DFT results

| Crystal | Space group | Case | Theory | Remark | Result | experimental value |
|---|---|---|---|---|---|---|
| CdAu2Al | P4/mmm | - | r²SCAN+SOC | - | density of states within about 0.2 eV of the Fermi level 0.255 states/eV per atom; mean Fermi velocity 11.70 10⁵ m/s | - |
| SrRuIrS6 | P312 | - | HSE | - | density of states within about 0.2 eV of the Fermi level 0.201 states/eV per atom | - |
| Cs2HgGeSe4 | I-42m | - | r²SCAN50+SOC | - | computed smallest direct gap 4.729 eV | - |
| FeCoB2 | Imm2 | constrained to the FeRuB2 lattice | r²SCAN | - | density of states within about 0.2 eV of the Fermi level 0.422 states/eV per atom; mean Fermi velocity 3.650 10⁵ m/s; spin polarisation near the Fermi level 13.06 %; largest spin moment on one atom 1.641 μB | - |
| In2Al5As5Sb2 | R3m | - | r²SCAN | without LO-TO splitting | highest zone-center phonon 379 cm-1 | - |
| Cu | Fm-3m | - | HSEsol | - | volume 11.5 Å³/atom | volume 11.79 Å³/atom (293 K, diffraction) |
| Ba2NiGe | R3m | on the lattice of Ba2PdGe | GGA-PBEsol | - | resistivity times mean free path, ρλ (in the basal plane) 41.27 10⁻¹⁶ Ω m²; resistivity times mean free path, ρλ (along c) 167.3 10⁻¹⁶ Ω m² | - |
| Zr3S4Se2 | P31m | - | rev-vdW-DF2 | - | formation energy -1.63 eV/atom | - |
| LiCd2AlSe4 | I-4 | 4 GPa | r²SCAN | - | computed band gap 2.47 eV | - |
| TiIrZnAl | F-43m | - | PBEsol+DMFT | - | largest lasting moment of a d shell in the paramagnet 0.052 μB; largest instantaneous moment of a d shell 1.617 μB | - |
| In2Ga5N4As3 | Cm | - | OFR2 | - | volume 16.6 Å³/atom | - |
| Ba3SrO4 | Pm-3m | - | TM | - | volume 20.3 Å³/atom | - |
| VAu2 | I4/mmm | - | r²SCAN | not the ground state; without LO-TO splitting | highest zone-center phonon 206 cm-1 | - |
| In2Al3As5 | I-4m2 | at 3 GPa | r²SCAN | - | lowest optical phonon at the zone centre (negative if imaginary) 49.02 cm⁻¹ | - |
| Cu2HgSnSTe3 | Cm | at 4.5 GPa | HSE | doubtful | computed smallest direct gap 0.631 eV | - |
| Fe2Co3Ge | P-3m1 | -3% uniaxial deformation along [0001], cell otherwise fixed | GGA-PBEsol | - | density of states within about 0.2 eV of the Fermi level 0.882 states/eV per atom; spin polarisation near the Fermi level -53.45 %; largest spin moment on one atom 2.706 μB; energy relative to the unstrained cell 13.12 meV/atom; uniaxial stress, positive in tension -12.75 GPa | - |
| ZnAl2SnSb4 | I-42m | - | DD-r²SCANH | - | computed band gap 0.92 eV | - |
| BeZnS2 | Pmc21 | - | HSE | - | electron effective mass 0.38 m_e | - |
| Ti2Mo2C3 | I4/mmm | - | PET-OMat-S (machine-learned potential) | - | formation energy -0.45 eV/atom | - |
| HfRu4Pt | F-43m | - | GGA-PBEsol | without LO-TO splitting | highest zone-center phonon 330 cm-1 | - |
| Al3GaSb2Bi2 | Fmm2 | uniaxial strain ∥ [010]: -2% | GGA-PBEsol | - | lowest optical phonon at the zone centre (negative if imaginary) 44.59 cm⁻¹ | - |
| HfTiSi | P4/nmm | - | DFT-LDA | - | formation energy -0.79 eV/atom | - |
| potassium chloride | P63/mmc | - | GGA-PBEsol | - | lowest optical phonon at the zone centre (negative if imaginary) 59.46 cm⁻¹ | - |
| HfVGa | P4/nmm | - | DFT-LDA | - | density of states within about 0.4 eV of the Fermi level 0.892 states/eV per atom | - |